Computed values

formula & symmetry & system & theory & result & expt. \\
\hline
rhombohedral InTe & No. 160 & biaxially strained by -1.5% in the (0001) plane & r2SCAN+D4 & atomic volume 35.6 Å³/atom & unstrained InTe (Fm-3m): volume 29.22 Å³/atom (diffraction) \\
rhombohedral KNa2LaI6 & No. 146 & biaxially strained by +1.5% in the (0001) plane & r2SCAN & ε_zz (z normal to the (0001) plane) -1.547 % & - \\
rhombohedral SrLa2TiO6 & No. 148 & - & SevenNet-l3i5 (machine-learned potential) & Voigt–Reuss–Hill shear modulus 44.95 GPa; Young's modulus E in the Hill approximation 114.9 GPa; C11 186.6 GPa; C12 72.52 GPa; C13 31.23 GPa; C33 148.0 GPa & - \\
hexagonal Zr3Cu2NiGa3 & No. 189 & - & PBEsol & C33 202.8 GPa; C44 107.5 GPa; isotropic Poisson ratio (VRH) 0.271; polycrystalline longitudinal elastic wave velocity v_l 5.603 km/s; transverse elastic wave velocity in the polycrystal 3.140 km/s; θ_D from elastic constants 416.2 K & - \\
AuInTe2 & P1 & -0.8% biaxial strain in the (001) plane & PET-OMAD-S (machine-learned potential) & atomic volume 29.4 Å³/atom & - \\
monoclinic SbGa3Se4Te2 & No. 8 & - & CAM-B3LYP+SOC & calculated energy band gap 3.91 eV & - \\
tetragonal MoRh2Cu & No. 139 & - & optB86b-vdW & electronic density of states near the Fermi level (within about 0.2 eV) 0.586 states/eV per atom; mean Fermi velocity ⟨v_F⟩ 4.730 10⁵ m/s & - \\
Mo3AlGa2Sb3 & Fmm2 & - & r2SCAN & mean interatomic distance between gallium and its 10 nearest neighbouring atoms 2.846 angstrom & - \\